Benchmark for Tl2Ti(IO3)6 (R-3)

### Volume
| source | value | notes |
|---|---|---|
| r²SCAN | 16.09 Å³/atom | calculated |
| experiment | 15.88 Å³/atom | 296 K, diffraction |